Formula & Space group & System & Functional & Average volume per atom [Å^3/atom] & measured \\
\hline
CdCa$_2$Sb$_2$ & #36 & - & PBEsol & 28 & CdCa2Sb2 (Pnma): volume 29.25 Å³/atom (120 K, diffraction) \\
VKCl$_6$ & #216 & uniaxial [111] strain of +2% & PBEsol & 28 & - \\
Sn$_3$SiC & #46 & external pressure of 2 GPa & r2SCAN & 20 & - \\
AlNi$_6$Mg$_5$ & #71 & - & HSE06 & 13 & - \\
AlB$_4$P$_5$ & #160 & - & GFN1-xTB (tight binding) & 14 & - \\
GaZn$_2$Ca$_3$ & #164 & - & r2SCAN & 24 & - \\
WSnO4 & Pnna & - & r2SCAN & 14 & volume 13.65 Å³/atom (diffraction) \\
ordered Hf$_{0.75}$Zr$_{0.25}$Ru & #12 & - & PET-OMAD-S (machine-learned potential) & 17 & - \\
SnCaCl$_4$ & #12 & (100)-plane biaxial strain: +2.4% & r2SCAN+rVV10 & 29 & - \\
AlZn$_3$La & #107 & - & SevenNet-0 (machine-learned potential) & 20 & - \\
Ru & R-3m & - & PET-OMat-S (machine-learned potential) & 14 & Ru (P63/mmc): volume 13.55 Å³/atom (diffraction) \\
BiSnAg & #129 & - & PBEsol & 27 & - \\